{"formula": "EuTiN₂", "sg": "Pmmn, no. 59", "xc": "r²SCAN", "formation energy per atom [eV/atom]": -1.7}
{"formula": "NdRhIr₂B₂", "sg": "Cmmm, no. 65", "xc": "r²SCAN", "formation energy per atom [eV/atom]": -0.7}
{"formula": "Pb₃Br₂F₄", "sg": "I4/mmm, no. 139", "xc": "r2SCAN+rVV10", "formation energy per atom [eV/atom]": -2.1}
{"formula": "RhIn3", "sg": "P42/mnm", "xc": "r²SCAN", "formation energy per atom [eV/atom]": -0.4}
{"formula": "PbCdBr3", "sg": "R-3", "xc": "r2SCAN+rVV10", "formation energy per atom [eV/atom]": -0.8}
{"formula": "BaHF", "sg": "P42/mmc", "xc": "r²SCAN", "formation energy per atom [eV/atom]": -2.4}
{"formula": "CaCeBi₂O₆", "sg": "Pm, no. 6", "xc": "r²SCAN", "formation energy per atom [eV/atom]": -2.3}
{"formula": "RbCdCl3", "sg": "Pnma", "xc": "r²SCAN", "formation energy per atom [eV/atom]": -1.8, "expt.": "formation enthalpy = -856.3 kJ/mol (by solution calorimetry)"}
{"formula": "Mg₄Rh₃PtAl", "sg": "I4mm, no. 107", "xc": "r²SCAN", "formation energy per atom [eV/atom]": -0.7}
{"formula": "BaAgBi", "sg": "Pmmn", "xc": "r2SCAN+rVV10", "formation energy per atom [eV/atom]": -0.7}
{"formula": "Tl₂CaO₄", "sg": "Cmcm, no. 63", "xc": "r²SCAN", "formation energy per atom [eV/atom]": -1.5}
{"formula": "BaRh₂", "sg": "P4₃32, no. 212", "xc": "r²SCAN", "formation energy per atom [eV/atom]": -0.2}
{"formula": "Y₃BiO₄I₄", "sg": "Pmm2, no. 25", "xc": "GGA-PBEsol", "formation energy per atom [eV/atom]": -2.3}
{"formula": "2H-BaNiO₃", "sg": "P6₃/mmc, no. 194", "xc": "r²SCAN", "formation energy per atom [eV/atom]": -2.0}
{"formula": "ZrVSb", "sg": "P4/nmm", "xc": "r2SCAN+rVV10", "formation energy per atom [eV/atom]": -0.5}
{"formula": "SrCoO3", "sg": "P63/mmc", "xc": "r2SCAN+U", "formation energy per atom [eV/atom]": -1.9}
{"formula": "KBaCa2Sb2F", "sg": "I4mm", "xc": "r²SCAN", "formation energy per atom [eV/atom]": -1.8}
{"formula": "Mg₂PtF₂", "sg": "P3̄m1, no. 164", "xc": "r²SCAN", "formation energy per atom [eV/atom]": -2.3}
{"formula": "AcAsO₄", "sg": "P2₁/c, no. 14", "xc": "r²SCAN", "formation energy per atom [eV/atom]": -2.6}
{"formula": "ThAu₂", "sg": "P6/mmm, no. 191", "xc": "GGA-PBE", "formation energy per atom [eV/atom]": -0.7}
{"formula": "Y₂NiRhI", "sg": "P6̄m2, no. 187", "xc": "r2SCAN+rVV10", "formation energy per atom [eV/atom]": -0.8}
{"formula": "Sr₆Ni₄Ga₂O₁₇", "sg": "C222₁, no. 20", "case": "spin polarisation off", "xc": "r2SCAN+U", "formation energy per atom [eV/atom]": -2.1}
{"formula": "RuIrSi", "sg": "Pnma, no. 62", "xc": "r²SCAN", "formation energy per atom [eV/atom]": -0.5}
{"formula": "Rb3Cd2Br2F5", "sg": "I4/mmm", "xc": "r²SCAN", "formation energy per atom [eV/atom]": -2.4}